{"compound": "willemite-II silicon nitride", "system": "uniaxial [111] strain of +2.4%", "experiment": "Si3N4 (amorphous): electron mass 0.5 m_e (film, approximate value)", "method": "RPBE", "remark": "doubtful", "conduction-band effective mass [mₑ]": 0.78}
{"compound": "h-BN", "space_group": "P63/mmc", "system": "+1.2% biaxial strain in the (0001) plane", "method": "rev-vdW-DF2", "conduction-band effective mass [mₑ]": 0.52}
{"compound": "zinc-blende GaN", "space_group": "F-43m", "system": "+3% biaxial strain in the (110) plane", "experiment": "unstrained GaN (zincblende, F-43m): electron mass 0.15 m_e", "method": "r²SCAN+D4", "conduction-band effective mass [mₑ]": 0.15}
{"compound": "RuRh", "space_group": "C2/m, #12", "method": "GGA-PBE", "mean density of states in a window of roughly ±0.2 eV centred on EF [states/eV per atom]": 1.135, "Fermi velocity averaged over the Fermi surface [10⁵ m/s]": 5.111}
{"compound": "HfSnS₄", "space_group": "Cmmm, #65", "method": "GGA-PBE", "mean density of states in a window of roughly ±0.2 eV centred on EF [states/eV per atom]": 0.077}
{"compound": "ordered Sb₀.₅As₂.₅Ga₂", "space_group": "Cm, #8", "method": "GGA-PBE", "theoretical band gap [eV]": 0.00}
{"compound": "P₂S₃ (diphosphorus trisulfide)", "space_group": "Pnma, #62", "method": "PBE+D3(BJ)", "theoretical density [g/cm3]": 2.724, "mean NN distance [Å]": 2.149, "lattice parameter a [Å]": 10.68, "b lattice parameter [Å]": 3.338, "length of lattice vector c [Å]": 10.82, "avg. 1NN shell distance (S site) [Å]": 2.312}
{"compound": "BaPbZr2O6", "space_group": "P4/mmm", "method": "PBE+U", "remark": "doubtful", "conduction-band effective mass [mₑ]": 0.92}
{"compound": "ordered Sn₀.₅Ge₀.₅", "space_group": "R3̄m, #166", "method": "GGA-PBE", "volume per atom [Å3/atom]": 30.3}
{"compound": "Pb3Sn2S2Se3", "space_group": "R3m", "system": "-1.5% biaxial strain in the (001) plane", "method": "GGA-PBEsol", "volume per atom [Å3/atom]": 26.1}
{"compound": "MgCdSSe", "space_group": "P3m1, #156", "method": "GGA-PBEsol", "lattice parameter a [Å]": 4.173, "length of lattice vector c [Å]": 6.737, "theoretical density [g/cm3]": 4.050, "mean NN distance [Å]": 2.497, "shortest S nearest-neighbour distance [Å]": 2.446, "distance from S to its farthest first-shell neighbor [Å]": 2.541}
{"compound": "LaSO", "space_group": "Cmce", "system": "+1.5% uniaxial strain along [100], other dimensions held", "method": "GGA-PBEsol", "remark": "doubtful", "reciprocal of the direction-averaged inverse hole effective mass [mₑ]": 0.843}
{"compound": "cubic perovskite cesium lead trifluoride", "system": "+1.5% biaxial strain in (001), no Poisson relaxation", "method": "HSE06@PBE", "theoretical band gap [eV]": 4.09}
{"compound": "ordered Si₀.₅Sn₀.₅", "space_group": "P6₃mc, #186", "system": "uniaxial [11̄00] strain of -1%", "method": "GGA-PBEsol", "remark": "without LO-TO splitting", "highest Γ-point phonon frequency [cm-1]": 347}
{"compound": "Mg₂TiGeO₆", "space_group": "R3, #146", "system": "+1.5% biaxial strain in (0001), no Poisson relaxation", "method": "rigid-ion Morse (force field)", "ΔE vs. the undeformed cell [meV per atom]": 6.734, "average in-plane stress (tensile positive) [GPa]": 6.775}
{"compound": "ZrN (zirconium mononitride)", "space_group": "P6₃/mmc, #194", "method": "r²SCAN", "remark": "doubtful", "Fermi velocity averaged over the Fermi surface [10⁵ m/s]": 4.682}
{"compound": "NaFeNb₂O₆", "space_group": "P4/mmm, #123", "system": "keeping the NaScNb₂O₆ lattice", "method": "GGA-PBE", "mean density of states in a window of roughly ±0.2 eV centred on EF [states/eV per atom]": 0.600, "near-EF spin polarization [%]": -73.39, "largest atomic spin magnetic moment [μB]": 3.253}
{"compound": "Ti4Ta2CN", "space_group": "P-3m1", "method": "DFT-LDA", "mean density of states in a window of roughly ±0.2 eV centred on EF [states/eV per atom]": 0.949}
{"compound": "ordered In₀.₅Ga₀.₅N", "space_group": "P4/mmm, #123", "system": "keeping the InScN₂ lattice", "method": "PET-MAD-S 1.6 (machine-learned potential)", "single-crystal elastic constant C44 [GPa]": 145.9}
{"compound": "ordered Zr₀.₅Ti₀.₅C", "space_group": "P4/mmm, #123", "method": "GGA-PBEsol", "mean density of states in a window of roughly ±0.2 eV centred on EF [states/eV per atom]": 0.158, "Fermi velocity averaged over the Fermi surface [10⁵ m/s]": 4.824, "direction-averaged ωp [eV]": 3.330, "intraband plasma frequency ωp (E ∥ ab) [eV]": 3.291, "c-axis unscreened plasma energy [eV]": 3.407, "(ρλ)_avg over directions [10⁻¹⁶ Ω m²]": 26.51}
{"compound": "Ga₃TeSeS", "system": "2D slab, both in-plane lattice constants changed by +1.5%", "method": "GGA-PBE", "reciprocal of the direction-averaged inverse hole effective mass [mₑ]": 2.189}
{"compound": "wurtzite indium(III) phosphide", "system": "uniaxial [0001] strain of +1.2%", "experiment": "unstrained InP (F-43m): volume 25.41 Å³/atom (diffraction)", "method": "GGA-PBEsol", "volume per atom [Å3/atom]": 25.6}
{"compound": "MoPt₂Ni₂Si₄", "space_group": "P3m1, #156", "method": "MACE-MPA-0 (machine-learned potential)", "formation energy per atom [eV/atom]": -0.23}
{"compound": "MoSnS3Se", "space_group": "P3m1", "method": "rVV10", "formation energy per atom [eV/atom]": -0.45}